DFT results

Compound  Space group  experiment  Theory  Remark  Volume [Å³/atom]
monoclinic Pd8 Sb1 Se2  C2/m  -  PET-MAD-S 1.6 (machine-learned potential)  -  17
tetragonal Hf1 Pt1 Sr1  P4/nmm  -  SevenNet-0 (machine-learned potential)  doubtful: it relaxed to a cell whose proportions differ from the given one's by over 8%  28
cubic Al3 Ba1 Mn1  Pm-3m  -  GGA-PBEsol  -  21
ScGeTaO6  P42nm  -  SevenNet-0 (machine-learned potential)  -  11
Co2PdAu6  C2/m  -  HISS  -  16
Cd2Zn3S5  Cm  -  r²SCAN  -  22
rhombohedral Mo1 Ta4  R-3m  -  PET-OMat-S (machine-learned potential)  -  18
rhombohedral O2 Sn1 V1  R-3m  -  GGA-PBEsol  -  13
monoclinic ordered Mg0.8Zn0.2S0.6Se0.4  Cm  -  PET-OMAD-S (machine-learned potential)  -  23
rock-salt NaCl  -  volume 22.42 Å³/atom (295 K, diffraction)  PET-OMat-S (machine-learned potential)  -  23
orthorhombic Bi3 Ga5 In1 Sb3  Pmm2  -  GGA-PBEsol  -  31
tetragonal ordered Mg0.25Cd0.5Zn0.25S  P-42m  -  GGA-PBEsol  -  23
tetragonal Cd3 Ga4 In1 Zn4  I4mm  -  GGA-PBEsol  -  18
monoclinic Al1 Fe3 I4 Y4  Cm  -  rev-vdW-DF2  -  26
hexagonal Ge2 Hf3 P1 Zr3  P-62m  -  GGA-PBEsol  -  19
trigonal Ca1 Mg5 Se6  P31m  -  HSE  -  28